Formula & Symmetry & Case & expt. & Theory & Theoretical band-gap energy [eV] \\
\hline
Y2RuF2(1 0 0) slab & I4/mmm & 7.0 Å thick layer & - & GGA-PBEsol & 0.0 \\
Sr4PbO6 & R-3c & - & - & MN15 & 4.8 \\
ScAlGe & C2/m & - & - & HSE12+SOC & 0.0 \\
TiV2 & I4/mmm & (110) surface, 8.6 Å film & - & HSE06 & 0.0 \\
Zr5NbBC4 & C2/m & - & - & GGA-PBEsol & 0.0 \\
Ba2Se3(0 1 0) slab & P-1 & 4.9 Å thick layer & - & HSE06 & 2.8 \\
Sr2Cu2Zn(1 0 0) slab & Immm & 4.2 Å thick layer & - & HISS & 0.0 \\
LaNiCuSi2 & - & (100) slab, thickness: approx. 8 Å, indexing: ordered cell, substitution: Zn for outermost Cu & - & HSE06 & 0.0 \\
MgTl2Cl4(1 1 0) slab & C2/m & 10.8 Å thick layer & - & HISS & 4.9 \\
Ag3AsO4 & R3c & - & Ag3AsO4 (P-43n): band gap 1.55 eV (powder, diffuse reflectance) & r²SCAN & 0.4 \\
Sc2BiSbTe6 & Pm & - & - & HSE06 & 1.1 \\
Ti5CuAl4(1 0 1) slab & P4/mmm & 8.3 Å thick layer & - & r²SCAN & 0.0 \\